DFT results

With r2SCAN+rVV10, we obtain for TlAlS2 (space group #140) a volume per atom of 23 Å3/atom.
Calculations on KLaGeS4 (space group #4) with DFT (r2SCAN) yield a volume per atom of 27 Å3/atom.
With DFT (PBE), we obtain for Nb2VPt (space group #40) a volume per atom of 16 Å3/atom.
With DFT (r2SCAN), we obtain for VNiB2 (space group Pnma) a volume per atom of 9 Å3/atom.
With r2SCAN+rVV10, we obtain for Cs2PdI5 (space group #123) a volume per atom of 44 Å3/atom.
With DFT (r2SCAN), we obtain for Mn2NiCu2 (space group #139) a volume per atom of 13 Å3/atom.
Calculations on Rb2Ag2SnSe4 (space group #72) with r2SCAN+rVV10 yield a volume per atom of 29 Å3/atom.
Calculations on Hf3PbC2 (space group #194) with DFT (r2SCAN) yield a volume per atom of 16 Å3/atom.
Calculations on Ti2Fe3P (space group #194) with DFT (r2SCAN) yield a volume per atom of 13 Å3/atom.
Calculations on NbAl5 (space group #129) with DFT (r2SCAN) yield a volume per atom of 16 Å3/atom.
With DFT (r2SCAN), we obtain for CaNi3Al2 (space group #191) a volume per atom of 15 Å3/atom.
In experiments on Ag2F5 (P-1), the volume is 13.96 Å³/atom (diffraction). With DFT (r2SCAN), we obtain for Ag2F5 (space group #83) a volume per atom of 19 Å3/atom.
Calculations on CsFeNiAs2 (space group #51) with DFT (r2SCAN) yield a volume per atom of 24 Å3/atom.
With DFT (PBE), we obtain for Mg4Mo3O13 (space group #215) (without spin polarization) a volume per atom of 31 Å3/atom.
With DFT (r2SCAN), we obtain for TiTaTc (space group #156) a volume per atom of 16 Å3/atom.
In experiments on WO3 (P21/c), the volume is 13.22 Å³/atom (diffraction). With r2SCAN+rVV10, we obtain for WO3 (space group #62) a volume per atom of 12 Å3/atom.